{"compound": "orthorhombic PtPd₃Mo₄", "space_group": "Fmm2", "method": "AM05", "density of states within about 0.2 eV of the Fermi level [states/eV per atom]": 0.841}
{"compound": "FeSbP", "space_group": "Pmn21", "method": "PBEsol", "density of states within about 0.2 eV of the Fermi level [states/eV per atom]": 0.382, "shear modulus (Hill average) [GPa]": 104.4, "Young's modulus (Hill average) [GPa]": 253.9, "Poisson's ratio (Hill average)": 0.216, "longitudinal speed of sound in a polycrystal [km/s]": 6.272, "transverse speed of sound in a polycrystal [km/s]": 3.776}
{"compound": "trigonal Ti₃S₄Se₂", "space_group": "P3m1", "method": "vdW-DF2", "density of states within about 0.2 eV of the Fermi level [states/eV per atom]": 0.452}
{"compound": "tetragonal MoFeCa₂O₆", "space_group": "P4/mmm", "system": "on the lattice of Sr2FeMoO6", "method": "vdW-DF", "density of states within about 0.2 eV of the Fermi level [states/eV per atom]": 0.267, "spin polarisation near the Fermi level [%]": -52.39, "largest spin moment on one atom [μB]": 3.454, "experimental value": "unstrained MoFeCa2O6 (P21/c): ordered moment = 4 μB (for Fe, neutron diffraction)"}
{"compound": "tetragonal Zn₂NiPd₃", "space_group": "P4/mmm", "method": "PBEsol", "density of states within about 0.2 eV of the Fermi level [states/eV per atom]": 0.702, "spin polarisation near the Fermi level [%]": -48.60, "largest spin moment on one atom [μB]": 0.496}
{"compound": "tetragonal Hf₃Ge₂", "space_group": "P4/mbm", "system": "-2.4% biaxial strain in the (001) plane", "method": "HSE06", "density of states within about 0.2 eV of the Fermi level [states/eV per atom]": 0.456, "energy relative to the unstrained cell [meV/atom]": 21.99, "mean in-plane stress, positive in tension [GPa]": -7.922}
{"compound": "cubic ordered Hf₀.₇₅Zr₀.₂₅N", "space_group": "Pm-3m", "method": "PBEsol", "density of states within about 0.2 eV of the Fermi level [states/eV per atom]": 0.307, "shear modulus (Hill average) [GPa]": 170.8, "Young's modulus (Hill average) [GPa]": 427.6, "elastic constant C11 [GPa]": 649.2, "elastic constant C12 [GPa]": 106.7, "elastic constant C44 [GPa]": 124.1}
{"compound": "tetragonal Ir₄La₂GeSi₃", "space_group": "P-4m2", "system": "-2.4% biaxial strain in the (001) plane", "method": "PBEsol", "remark": "doubtful", "density of states within about 0.2 eV of the Fermi level [states/eV per atom]": 0.590}
{"compound": "tetragonal Al₃Fe₂", "space_group": "I4/mmm", "method": "PBEsol", "remark": "doubtful", "density of states within about 0.2 eV of the Fermi level [states/eV per atom]": 0.907}
{"compound": "tetragonal Ga₅FeOs₄", "space_group": "P4/mmm", "system": "+0.8% biaxial strain in the (110) plane", "method": "r2SCAN", "density of states within about 0.2 eV of the Fermi level [states/eV per atom]": 0.691, "spin polarisation near the Fermi level [%]": -18.73, "largest spin moment on one atom [μB]": 2.199}
{"compound": "trigonal Sn₃Au₃CuAg", "space_group": "P3m1", "system": "+3% biaxial strain in the (10-10) plane", "method": "PBEsol", "density of states within about 0.2 eV of the Fermi level [states/eV per atom]": 0.364, "mean in-plane stress, positive in tension [GPa]": 1.829}
{"compound": "Nb₂SB MAX phase", "system": "on the lattice of Nb2SC", "method": "PBEsol", "density of states within about 0.2 eV of the Fermi level [states/eV per atom]": 0.359}